Simulation summary

HfNbSi2 in No. 71; DFT (PBEsol) (remark: without LO-TO splitting); highest phonon wavenumber at q = 0 (without LO–TO splitting): 364 cm⁻¹
GeSi3 in No. 10, +2.4% biaxial strain parallel to (001); DFT (PBE) (remark: without LO-TO splitting); highest phonon wavenumber at q = 0 (without LO–TO splitting): 473 cm⁻¹; vs lab value: Si0.75Ge0.25 (diamond-type random alloy, Fd-3m): highest zone-centre phonon 502 cm⁻¹ (film, 300 K, Raman scattering)
CdZnO2 in No. 160, -1% biaxial strain parallel to (11-20); DFT (PBE) (remark: without LO-TO splitting); highest phonon wavenumber at q = 0 (without LO–TO splitting): 520 cm⁻¹
VNbCB in R3m; PET-OMAD-S (machine-learned potential) (remark: without LO-TO splitting); highest phonon wavenumber at q = 0 (without LO–TO splitting): 699 cm⁻¹
CoNiAl2 in No. 123, under biaxial strain of +2.4% in the (100) plane, other dimensions fixed; DFT (PBEsol) (remark: without LO-TO splitting); highest phonon wavenumber at q = 0 (without LO–TO splitting): 353 cm⁻¹
gamma-titanium monohydride in No. 131, -1.2% biaxial strain parallel to (001); MACE-MPA-0 (machine-learned potential) (remark: without LO-TO splitting); highest phonon wavenumber at q = 0 (without LO–TO splitting): 1447 cm⁻¹
MgTiSe3 in No. 8; MACE-MPA-0 (machine-learned potential) (remark: without LO-TO splitting); highest phonon wavenumber at q = 0 (without LO–TO splitting): 279 cm⁻¹
ScInN2 in P4/mmm, at 3 GPa; DFT (PBE) (remark: without LO-TO splitting); highest phonon wavenumber at q = 0 (without LO–TO splitting): 505 cm⁻¹